DFT results

[PBEsol] trigonal TaNbC in P3m1, no. 156, Sc_{Nb} (site 1 of 3), 16.7% Sc: unit cell dimension a = 3.107 Å, c = 14.94 Å, average distance from the dopant site to its 3 nearest neighbors = 2.255 Å, relative change in volume per atom = 1.218 %
[HSE03] SnSi3H, sheet: calculated direct gap E_g,dir = 1.326 eV
[PBE] trigonal In2GaSb3 in P3m1, no. 156, Zn_{In} (site 1 of 2), 1 in 8 (remark: doubtful: the cell isn't fully relaxed): density of states N(E) averaged over approximately E_F ± 0.4 eV = 0.166 states/eV per atom
[r2SCAN] beta-BaZn2As2 in I4/mmm, neutral Zn vacancy, 25-atom cell, from the pure elements (remark: doubtful: it includes the strain energy of another functional's geometry): E_f = 1.5 eV
[PBE+U+D3] hexagonal LaCuOS in P-6m2, no. 187, (11-20) face, 8.0 Å film: electron affinity (EA) = 1.2 eV
[PBE] rhombohedral AgFeC2O6 in R-3, no. 148, v_{O} (q = 0), 30-atom cell (remark: not the ground state): mean outward displacement of first-shell atoms from the defect site = 0.410 Å, largest displacement of a host atom = 0.609 Å
[PBEsol] anatase TiO2, (110) face, 4.0 Å film: calculated direct gap E_g,dir = 1.840 eV [lab value: bulk TiO2 (anatase, I41/amd): smallest direct gap = 3.5 eV]
[PBE] orthorhombic CrAs, (010) face, 5.4 Å film: average nearest-neighbor distance ⟨d_NN⟩ = 2.450 Å, vertical distance between the film's topmost and bottommost nuclei = 3.681 Å, minimum distance between any two atoms = 2.449 Å
[LDA] α-CuInSe2, (110) face, 8.2 Å film: E_vac − E_VBM = 5.3 eV [lab value: CuInSe2 (I-42d): ionisation energy = 5.65 eV (single crystal, (011) face, photoelectron spectroscopy)]
[PBEsol] orthorhombic ZrRuO4 in Cmmm, no. 65, v_{Zr} (q = 0), 24-atom cell: calculated occupied-unoccupied gap = 0.000 eV
[r2SCAN] monoclinic ScB3O6 in C2, no. 5, Pb_{Sc}, 1 in 4: substitution energy E_sub = 7.6 eV
[PBE] hcp Pd in P63/mmc, no. 194, (0001) face, 13.9 Å film: average nearest-neighbor distance ⟨d_NN⟩ = 2.768 Å, vertical distance between the film's topmost and bottommost nuclei = 11.55 Å, minimum distance between any two atoms = 2.768 Å
[r2SCAN] orthorhombic BaBr2 in Pnma, (001) surface, 9.9 Å film: E_vac − E_VBM = 6.9 eV
[r2SCAN] cubic antiperovskite MgCNi3: maximum site-projected spin moment = 0.164 Bohr magnetons
[optB88-vdW] Bi2Sb2S3Te3, v_{Te} (q = 0) (site 2 of 3) in a sheet, 20-atom cell, from the pure elements (remark: doubtful: it includes the strain energy of another functional's geometry): E_f = 1.8 eV
[PBE] monoclinic MnFe6 in C2/m, no. 12 (remark: doubtful): unit cell dimension a = 10.94 Å, unit cell dimension b = 2.470 Å, c = 6.089 Å, density = 8.505 g cm⁻³, average nearest-neighbor distance ⟨d_NN⟩ = 2.424 Å, β (conventional cell) = 112.3 deg
[HSE06] tetragonal Cs2LiAgCl4 in P4mm, no. 99 (remark: doubtful: it includes the strain energy of another functional's geometry): mixing energy relative to CsAgCl2 and CsLiCl2 in the P4/nmm structure = 3.501 meV per atom
[PBEsol] delafossite AgAlO2 in R-3m, no. 166, (11-20) face, 8.6 Å film: specific surface energy = 1.4 J m⁻²
[PBE+D3(BJ)] vacancy-ordered double perovskite Rb2SnBr6 in Fm-3m, no. 225, Te_{Br}, 16.7% Te (remark: doubtful: the moment doesn't fit the electron count, so bands are partly filled on this k-mesh): total spin moment per cell = 0.844 Bohr magnetons, maximum site-projected spin moment = 0.351 Bohr magnetons
[r2SCAN] trigonal In3NPAs in P3m1, no. 156: unit cell dimension a = 4.024 Å, c = 19.63 Å
[PBE] rhombohedral InGaPAs in R3m, no. 160: unit cell dimension a = 4.140 Å, c = 20.27 Å
[PBE] BAs, Ge substituting for B in a sheet, 1 in 16: total spin moment per cell = 1 Bohr magnetons, maximum site-projected spin moment = 0.060 Bohr magnetons
[PBEsol0] tetragonal NbP in I41md, no. 109, (110) face, 4.7 Å film: work function = 4.8 eV
[PBEsol] NaGa4 in I4/mmm: density of states N(E) averaged over approximately E_F ± 0.4 eV = 0.232 states/eV per atom